compound & symmetry & case & functional & remark & result & expt. \\
\hline
normal spinel Mg$_{2}$TiO$_{4}$ & - & - & rev-vdW-DF2 & - & calculated band gap 4.5 eV & - \\
BaGa$_{2}$Si$_{2}$O$_{8}$ & P$\bar{3}$, #147 & - & DFT (PBE) & - & calculated band gap 4.3 eV & - \\
CsInCl$_{4}$ & P4$_{2}$/nmc, #137 & -1.5% biaxial strain in the (001) plane & PET-OMat-S (machine-learned potential) & - & volume 41 Å³ per atom & - \\
NbMoCN & R3m & - & optB88-vdW & doubtful: it includes the strain energy of another functional's geometry & formation energy -0.7 eV per atom & - \\
Mo2SeTe3 & P-6m2 & P3m1 order with 15% unlike pairs & DFT-LDA & doubtful: it includes the strain energy of another functional's geometry & energy relative to the P-3m1 order with 20% unlike pairs 1.269 meV/atom & - \\
beta-NaS & - & +0.5% uniaxial strain along [0001] & DFT (PBE) & doubtful & static dielectric constant 8 & - \\
SrTi$_{2}$HfO$_{6}$ & P4/mmm, #123 & - & r2SCAN meta-GGA & - & volume 11 Å³ per atom & - \\
Si$_{3}$N$_{4}$ & Fd$\bar{3}$m, #227 & on the lattice of Ge3N4 & DFT (PBE) & - & static dielectric constant 19 & unstrained Si3N4 (phase not stated): static permittivity = 7 (298 K) \\
BaHF & F$\bar{4}$3m, #216 & - & PET-MAD-S 1.6 (machine-learned potential) & - & bulk modulus 42 GPa & - \\
PbHgSe2 & R3m & on the lattice of PbHgTe2 & r2SCAN+D3(BJ) & doubtful: the gap is so narrow that the bands may be inverted & hole mass (harmonic mean over directions) 0.866 m_e & - \\
CdIn$_{2}$S$_{4}$ & Ama2, #40 & - & TPSS & doubtful: it includes the strain energy of another functional's geometry & formation energy -0.6 eV per atom & - \\
CdZn$_{3}$O$_{4}$ & Imm2, #44 & on the lattice of MgZn3O4 & DFT (PBEsol) & - & mean distance to the nearest neighbour 1.962 Å; mean distance from the Cd site to its 5 nearest neighbours 2.163 Å & - \\
sphalerite ZnTe & - & - & revPBE+D3(BJ) & - & shear modulus (Hill average) 22.22 GPa; Young's modulus (Hill average) 58.25 GPa; elastic constant C11 69.61 GPa; elastic constant C12 42.11 GPa; elastic constant C44 30.65 GPa & shear modulus = 23.5 GPa, Young's modulus = 61.1 GPa, C11 = 71.34 GPa (cubic, single crystal, 298 K), C12 = 40.9 GPa (cubic), C44 = 31.15 GPa (cubic, single crystal, 298 K) \\
AgGaSSe & P1, #1 & P1 order with 67% unlike pairs & AM05 & doubtful: it includes the strain energy of another functional's geometry & energy relative to the I212121 order -1.552 meV/atom & - \\
Zn5S4Te & I-4m2 & - & PET-OMat-S (machine-learned potential) & without LO-TO splitting & highest zone-center phonon 307 cm⁻¹ & - \\
SnSi$_{6}$C$_{7}$ & R3m, #160 & at 2 GPa & DFT (PBE) & - & lattice constant a 3.155 Å; lattice constant c 54.44 Å; density 3.942 g/cm³; mean distance to the nearest neighbour 1.900 Å; shortest distance from Sn to its first shell of neighbours 2.051 Å; longest distance from Sn to its first shell of neighbours 2.203 Å & - \\
HfTaO$_{4}$ & P2$_{1}$/c, #14 & - & r2SCAN meta-GGA & doubtful: it includes the strain energy of another functional's geometry & formation energy -3.3 eV per atom & - \\
BaTeF6 & Fdd2 & +1% uniaxial strain along [010] & PET-OMat-S (machine-learned potential) & - & volume 17 Å³ per atom & unstrained BaTeF6 (Fdd2): volume = 16.11 Å³/atom (diffraction) \\
Li2AuAgSn2 & P-6m2 & -2% biaxial strain in the (0001) plane & rSCAN & - & density of states within about 0.2 eV of the Fermi level 0.247 states/eV per atom & - \\
LaAlO$_{3}$ & Imma, #74 & at 3 GPa & DFT (PBEsol) & - & lattice constant a 5.313 Å; lattice constant b 7.502 Å; lattice constant c 5.335 Å; density 6.681 g/cm³; mean distance to the nearest neighbour 2.001 Å; shortest distance from Al to its first shell of neighbours 1.888 Å & LaAlO3 (perovskite, R-3c) at ambient pressure: density = 6.532 g/cm³ (from unit-cell volume) \\
WMoO6 & Amm2 & - & DFT (PBE) & doubtful & hole mass (harmonic mean over directions) 1.773 m_e & - \\
hexagonal La$_{2}$O$_{3}$ & P$\bar{3}$m1, #164 & +0.5% biaxial strain in the (0001) plane & DFT (PBE) & - & calculated band gap 3.8 eV & unstrained La2O3 (P-3m1): band gap = 5.5 eV (optical edge) \\
Hf$_{2}$ZrTiO$_{8}$ & P$\bar{4}$2m, #111 & +2.4% biaxial strain in the (001) plane & HSEsol & - & calculated smallest direct gap 5.077 eV & - \\
Zr$_{4}$S$_{3}$Se$_{5}$ & P3m1, #156 & - & HSE03 & - & calculated band gap 0.7 eV & - \\
HfSnSe$_{2}$Te$_{2}$ & - & ultrathin sheet & RPBE & - & density of states within about 0.2 eV of the Fermi level 0.266 states/eV per atom & - \\
wurtzite InN & - & +1% biaxial strain in the (0001) plane & PBE0 & doubtful: it includes the strain energy of another functional's geometry & energy relative to the unstrained cell 1.380 meV/atom & - \\
Al$_{6}$C$_{3}$As$_{2}$ & R$\bar{3}$m, #166 & - & MACE-MPA-0 (machine-learned potential) & - & formation energy -0.1 eV per atom & - \\
HfMoN$_{2}$ & P$\bar{3}$m1, #164 & - & PW91 & - & density of states within about 0.2 eV of the Fermi level 0.285 states/eV per atom & - \\
AlBAs2 & P-3m1 & - & PBE+D3(BJ) & - & volume 18 Å³ per atom & - \\
CsSnIBr$_{2}$ perovskite & P4/mmm, #123 & -1% uniaxial strain along [110] & DFT (PBE) & - & energy relative to the unstrained cell 0.289 meV/atom; uniaxial stress, positive in tension -0.202 GPa & - \\
Hg$_{5}$Se$_{2}$Te$_{3}$ & R3m, #160 & +1% biaxial strain in the (001) plane & SevenNet-l3i5 (machine-learned potential) & - & energy relative to the unstrained cell 1.458 meV/atom; mean in-plane stress, positive in tension 0.669 GPa & - \\
TaNbS$_{5}$ & Pm, #6 & - & DFT (PBE) & - & formation energy -0.6 eV per atom & - \\